Calculated properties

crystal  space group  measured  functional  result
Ag2AlS3  Imm2  -  DFT (r2SCAN)  E_f -0.6 eV per atom
Cl2F8Li  C2/c, No. 15  -  r2SCAN+rVV10  (ρλ)_max (worst transport axis) 143 ×10⁻¹⁶ Ω m²; transport spin polarization P_t -100 %
C8H8BrNO4S  P-1, No. 2  -  r2SCAN+rVV10  density of states effective mass for electrons 4.8 m_e; effective density of states in the conduction band at 300 K 2.6e+20 cm⁻³; E_CB2 − E_CB1 0.02 eV; effective mass of holes 8.2 m_e; hole density-of-states effective mass 10 m_e; effective valence band density of states (300 K) 8.4e+20 cm⁻³
Nb12WAl3  Pmmm  -  DFT (r2SCAN)  volume-specific absorption cross-section σ_abs/V of a small sphere in H₂O (400–700 nm) 12 μm²/μm³; volume-specific absorption cross-section σ_abs/V of a small sphere in H₂O (700–1350 nm) 3.4 μm²/μm³
Ni2PtZr  Cmcm, No. 63  -  DFT (r2SCAN)  N(E_F) 0.27 per eV per atom
AuI6Na2Te  P1, No. 1  -  r2SCAN+rVV10  density of states effective mass for electrons 2.7 m_e; effective density of states in the conduction band at 300 K 1.1e+20 cm⁻³; energy separation to the next conduction band of the same spin 1.10 eV; effective mass of holes 0.55 m_e; hole density-of-states effective mass 0.60 m_e; effective valence band density of states (300 K) 1.2e+19 cm⁻³
Sr2YOsO6  P21/c  -  DFT (r2SCAN)  ⟨V_Bader⟩(Sr) 16.5 Å³; ⟨V_Bader⟩(Y) 11.8 Å³; ⟨V_Bader⟩(Os) 10.6 Å³; ⟨V_Bader⟩(O) 13.7 Å³
F8FrTc  P4/nmm, No. 129  -  DFT (r2SCAN)  density of states effective mass for electrons 19 m_e; effective density of states in the conduction band at 300 K 2e+21 cm⁻³; E_CB2 − E_CB1 0.00 eV; hole density-of-states effective mass 44 m_e; effective valence band density of states (300 K) 7.2e+21 cm⁻³; splitting of the top two valence bands 0.00 eV
Ca4PdCu  C2/c  -  DFT (r2SCAN)  plasma energy ħω_p 2.98 eV; r.m.s. Fermi speed 4.32 ×10⁵ m/s; resistivity–mean free path product (ρλ) 25.5 ×10⁻¹⁶ Ω m²; lowest free-carrier plasma energy 2.57 eV; plasma frequency along the direction where it is highest 3.57 eV; figure of merit ρλ along the optimal transport axis 18.7 ×10⁻¹⁶ Ω m²
gadolinium titanate  C2/m, No. 12  -  DFT (r2SCAN)  bulk/shear modulus ratio 3.59; longitudinal sound velocity 5.60 km/s; S-wave velocity V_S 2.52 km/s; average speed of sound 2.85 km/s; characteristic Debye temperature Θ 342 K; minimum lattice thermal conductivity κ_min 0.97 W/(m·K)
GaLa2Pd2  P4/mbm, No. 127  -  DFT (r2SCAN)  perceptual lightness L* 75; color coordinate a* 3; CIE 1976 b* coordinate 4; C* value in CIELAB color space 5
Cs3Pm2PrS6  C2/m, No. 12  -  r2SCAN+rVV10  density of states effective mass for electrons 1.2 m_e; effective density of states in the conduction band at 300 K 3.4e+19 cm⁻³; E_CB2 − E_CB1 0.52 eV; effective mass of holes 1.1 m_e; hole density-of-states effective mass 2.0 m_e; effective valence band density of states (300 K) 6.9e+19 cm⁻³
Zn3GaAl  P63mc  -  DFT (r2SCAN)  main component V_zz of the EFG tensor at Ga -1.44 ×10²¹ V/m²; η of the EFG at Ga 0.00; absolute value of the nuclear quadrupole coupling constant of gallium 5.94 MHz; highest zero-field quadrupole resonance frequency of the Ga nuclei 2.97 MHz; main component V_zz of the EFG tensor at Al 0.26 ×10²¹ V/m²; η of the EFG at Al 0.00
Cu2Ga7Y3  Cmmm, No. 65  -  DFT (r2SCAN)  E_f -0.6 eV per atom
GaIr2Sc4  R-3m, No. 166  -  DFT (r2SCAN)  volume-specific absorption cross-section σ_abs/V of a small sphere in H₂O (400–700 nm) 15 μm²/μm³; volume-specific absorption cross-section σ_abs/V of a small sphere in H₂O (700–1350 nm) 6.1 μm²/μm³
Ga2Ni9Ta  P4/mmm, No. 123  -  DFT (r2SCAN)  theoretical band gap 0.0 eV
MgCr4S8  F-43m  -  DFT (r2SCAN)  plasma energy ħω_p 0.42 eV; r.m.s. Fermi speed 0.99 ×10⁵ m/s; resistivity–mean free path product (ρλ) 357 ×10⁻¹⁶ Ω m²; transport spin polarization P_t 100 %
Ac2I2Si  R-3m, No. 166  -  hybrid DFT (HSE06)  theoretical minimum vertical gap between the valence and conduction bands 0.83 eV; theoretical E_g (with SOC) 0.74 eV; theoretical SOC-corrected minimum direct gap 0.74 eV
MnMoP  Pnma, No. 62  -  DFT (r2SCAN)  highest spin moment in any atom-centred sphere 2.31 μB; avg. spin splitting (VBM − 1 eV to VBM) 0.077 eV; average spin splitting in the lowest 1 eV of unoccupied states 0.058 eV; max. current spin polarization P_max 15 %; total energy of the lowest non-AM ordering minus that of the lowest AM ordering 41 meV per magnetic atom
Ga2In3Mg3  C2/m, No. 12  -  DFT (r2SCAN)  N(E_F) 0.38 per eV per atom
C18H8N4Se2Te2  P-1, No. 2  volume = 13.64 Å³/atom (296 K, diffraction)  r2SCAN+rVV10  volume 13 A^3/atom
discandium carbide  P-31m, No. 162  -  DFT (r2SCAN)  average QTAIM charge of Sc 1.34 e; average QTAIM charge of C -2.46 e
Al4PtRhY2  Amm2, No. 38  -  DFT (r2SCAN)  (ρλ)_max (worst transport axis) 22.4 ×10⁻¹⁶ Ω m²
BaBrF5Sn2  P4/nmm, No. 129  -  r2SCAN shifted to the HSE06 gap  index of refraction at 589 nm for light polarized perpendicular to the c-axis 2.09; refractive index at 589 nm for light polarized along c 1.99